crystal  symmetry  measured  method  result
SrGa2Te4  Cccm  SrGa2Te4 (I4/mcm): band gap 0.93 eV (powder, 295 K, diffuse reflectance)  hybrid DFT (HSE06)  computed E_g (direct) 1.24 eV
KSbTe2  R-3m  -  hybrid DFT (HSE06)  computed E_g (direct) 1.66 eV
Bi4Te5S  R-3m  -  HSE06+D3  computed E_g (direct) 0.48 eV; computed E_g^SOC 0.23 eV; calculated density 8.10 g/cc; ΔE vs. competing phases 1 meV atom⁻¹
CaLu2O4  Pnma  -  DFT (r2SCAN)  computed E_g (direct) 4.04 eV
Ba2FeUO6  Fm-3m  -  r²SCAN+U  computed E_g (direct) 2.86 eV
Sr2Ru3O10  P-1  -  hybrid DFT (HSE06)  computed E_g (direct) 1.63 eV
AlSiTe  R-3m  -  HSE06+D3  computed E_g (direct) 2.01 eV; computed E_g^SOC 1.23 eV; calculated density 3.92 g/cc; ΔE vs. competing phases 8 meV atom⁻¹
Ba7Nb4MoO20  P3m1  -  hybrid DFT (HSE06)  computed E_g (direct) 4.30 eV; computed E_g^SOC 4.25 eV; calculated density 5.86 g/cc; ΔE vs. competing phases 5 meV atom⁻¹
PbSnS2  Pmc21  PbSnS2 (Pnma): optical gap 1.05 eV  hybrid DFT (HSE06)  computed E_g (direct) 1.47 eV; computed E_g^SOC 0.84 eV
Hf2TiO6  Pbcn  -  hybrid DFT (HSE06)  computed E_g (direct) 5.18 eV; computed E_g^SOC 5.17 eV; calculated density 8.09 g/cc; ΔE vs. competing phases 26 meV atom⁻¹
RhSnS  P21/c  -  hybrid DFT (HSE06)  computed E_g (direct) 0.90 eV; computed E_g^SOC 0.55 eV
AgAsO2  C2  -  hybrid DFT (HSE06)  computed E_g (direct) 3.82 eV; computed E_g^SOC 3.71 eV; calculated density 5.17 g/cc; ΔE vs. competing phases 38 meV atom⁻¹
dicalcium lead tetraoxide (Ca2PbO4)  Pbam  -  hybrid DFT (HSE06)  computed E_g (direct) 3.02 eV
Ga3SiCN3  Pm  -  hybrid DFT (HSE06)  computed E_g (direct) 3.86 eV; calculated density 5.49 g/cc; ΔE vs. competing phases 62 meV atom⁻¹
MgTiN2  R-3m  -  hybrid DFT (HSE06)  computed E_g (direct) 2.57 eV
orthorhombic lithium indium disulfide  -  band gap 3.54 eV (single crystal), band gap 3.57 eV (298 K)  hybrid DFT (HSE06)  computed E_g (direct) 3.32 eV; computed E_g^SOC 3.29 eV
In3AsP2  Cc  -  hybrid DFT (HSE06)  computed E_g (direct) 1.07 eV; computed E_g^SOC 1.01 eV
calcium metatantalate (CaTa2O6)  Pmma  CaTa2O6 (phase not stated): band gap 4.0 eV  hybrid DFT (HSE06)  computed E_g (direct) 4.84 eV; computed E_g^SOC 4.26 eV; calculated density 6.24 g/cc; ΔE vs. competing phases 55 meV atom⁻¹
Sr4Hf3O10  I4/mmm  -  hybrid DFT (HSE06)  computed E_g (direct) 5.52 eV
rubidium hexafluoroarsenate(V) (RbAsF6)  R-3  -  hybrid DFT (HSE06)  computed E_g (direct) 8.34 eV; computed E_g^SOC 8.33 eV
Zr3SnO8  P2  -  hybrid DFT (HSE06)  computed E_g (direct) 5.35 eV
Cu2MoO5  C2/m  -  hybrid DFT (HSE06)  computed E_g (direct) 3.16 eV
Cu2HgSiTe2Se2  C2  -  HSE06+D3  computed E_g (direct) 0.98 eV; computed E_g^SOC 0.87 eV; calculated density 6.61 g/cc; ΔE vs. competing phases 21 meV atom⁻¹
GaCrTeO6  P42nm  -  hybrid DFT (HSE06)  computed E_g (direct) 3.74 eV; computed E_g^SOC 3.58 eV
KWSbO6  Ima2  -  hybrid DFT (HSE06)  computed E_g (direct) 4.65 eV; computed E_g^SOC 4.42 eV
Sr2H3I  P-3m1  -  hybrid DFT (HSE06)  computed E_g (direct) 3.59 eV; computed E_g^SOC 3.00 eV
Ba6ThO8  Fm-3m  -  hybrid DFT (HSE06)  computed E_g (direct) 4.09 eV
M'-type gadolinium orthotantalate  -  -  hybrid DFT (HSE06)  computed E_g (direct) 6.08 eV
BaYCl5  C2/c  -  hybrid DFT (HSE06)  computed E_g (direct) 5.45 eV
schiavinatoite (NbBO4)  -  -  hybrid DFT (HSE06)  computed E_g (direct) 4.27 eV; computed E_g^SOC 4.24 eV
BaSn3S4  Pm  -  HSE06+D3  computed E_g (direct) 1.16 eV; calculated density 5.16 g/cc; ΔE vs. competing phases 42 meV atom⁻¹
HgGe2O5  P-1  -  hybrid DFT (HSE06)  computed E_g (direct) 3.04 eV